Ga₄Al₂Sb₂PN₃ [Pm], uniaxial ε_[001] = +2.4%, ε_⊥ = 0 by DFT (LDA) -> calculated bandgap energy 0.00 eV
SnSi₆C₃ [Cm], at 9 gigapascals by GFN1-xTB (tight binding) -> mean density of states in a window of roughly ±0.2 eV centred on E_F 0.343 states/eV per atom
beta-MnNi, under biaxial strain of +2.4% in the (110) plane by DFT-r2SCAN (remark: not the ground state) -> cell volume per atom 12.6 Å³ per atom [experimental value: unstrained MnNi (Pm-3m): volume 13.23 Å³/atom (diffraction)]
Sn3SiO8 [Cmmm], at 15 GPa by DFT (LDA) -> hole effective mass (harmonic mean over directions) 1.444 m₀
B2 MnAu [Pm-3m], -1.5% biaxial strain in the (111) plane by DFT-PBE -> total magnetic moment per atom 0.00 μ_B/atom
HfNbTi₂O₈ [Pmmm], at 8 gigapascals by DFT-r2SCAN -> cell volume per atom 10.9 Å³ per atom
B2 MgAg by DFT-PBE -> mean density of states in a window of roughly ±0.2 eV centred on E_F 0.288 states/eV per atom, average band velocity magnitude at E_F 12.63 10⁵ m/s
Cd₄S₂TeSe [P1] by DFT (LDA) -> electron effective mass 0.06 m₀
Ga₅AlP₅As [Cm], at 0.5 gigapascals by r²SCAN+rVV10 (remark: doubtful) -> electron effective mass 0.26 m₀
BaSrOS [R3m] by SevenNet-l3i5+D3(BJ) (machine-learned potential) (remark: without LO-TO splitting) -> highest-frequency Γ mode without LO–TO splitting 316 cm^-1
tetragonal PbTiO3 [P4mm], -0.5% biaxial strain in the (110) plane by DFT-PBEsol -> lattice strain perpendicular to the (110) planes 0.271 %
Na₂Mg₂CS [P4mm], under biaxial strain of +0.75% in the (001) plane by DFT-PBEsol -> electron effective mass 0.17 m₀
ZrOs₂ [P6₃/mmc], under biaxial strain of -1.2% in the (0001) plane by PET-MAD-S 1.6 (machine-learned potential) -> strain energy 7.256 meV atom⁻¹, average in-plane normal stress (+ tensile, − compressive) -5.888 GPa
Ti₄S₄Te₃Se, free-standing 2D crystal by DFT-PBEsol -> electron work function 4.78 eV
Sr₂HfRuO₆ [P4/mbm], under biaxial strain of +2% in the (001) plane by DFT (LDA) -> cell volume per atom 12.6 Å³ per atom
InGaAlN₃ [P3m1] by PET-OMat-S (machine-learned potential) -> enthalpy of formation -0.56 eV/atom
LiMgF₃ [Pm3̄m] by GW (G₀W₀@LDA) -> calculated bandgap energy 7.29 eV
Si3As4 [I-43d] by DFT-PBEsol -> mean density of states in a window of roughly ±0.4 eV centred on E_F 0.297 states/eV per atom
V2WTiO8 [Pm] by PW91 -> total magnetic moment per atom 0.28 μ_B/atom
boron nitride [P6̄m2] by PET-OMAD-S (machine-learned potential) (remark: doubtful: it includes the strain energy of another functional's geometry) -> enthalpy of formation -1.36 eV/atom [experimental value: BN (hexagonal (graphite-like), P63/mmc): formation enthalpy -1.32 eV/atom]
SnSi₂O₆ [C222] by RPBE (remark: doubtful: it includes the strain energy of another functional's geometry) -> enthalpy of formation -1.90 eV/atom
Pd₂GeSi [Pmc2₁] by PET-OMat-S (machine-learned potential) -> enthalpy of formation -0.47 eV/atom
Zn₂SSe [P4̄m2] by DFT-PBE -> cell volume per atom 21.8 Å³ per atom
TiIn [P4/mmm], uniaxial strain ε = +1.5% along [100] by DFT-PBEsol -> calculated bandgap energy 0.00 eV